DFT results

- Fe₂VSn (Fm-3m): PBE+D3 (remark: in its own antiferromagnetic order) magnetic moment 0.00 μ_B/atom
- empressite (AgTe): revTPSS (remark: it relaxed far from the starting structure) calculated E_gap 0.21 eV; vs expt.: band gap = 0.73 eV (orthorhombic)
- alpha-Sb₅O₇I: HSEsol unit-cell edge length a 6.763 Å, unit-cell parameter b 12.719 Å, cell length c 13.414 Å, lattice parameter β 121.61 degrees
- tantalum(V) nitride (Cmcm), on the r2SCAN structure: G₀W₀@r2SCAN calculated minimum direct band gap 2.51 eV
- cotunnite-type calcium hydride (Pnma): SCAN volume per atom 11.7 Å3/atom; vs expt.: volume = 12.25 Å³/atom (150 K, diffraction)
- CeS (Fm-3m): rev-vdW-DF2 (remark: in its own antiferromagnetic order) magnetic moment 0.00 μ_B/atom
- spinel cadmium ferrite: r2SCAN+rVV10 crystal cohesive energy 4.78 eV/atom
- AlB2-type tantalum diboride (P6/mmm): r2SCAN+D4 heat of formation -0.71 eV/atom; vs expt.: formation enthalpy = -209.3 kJ/mol (hexagonal)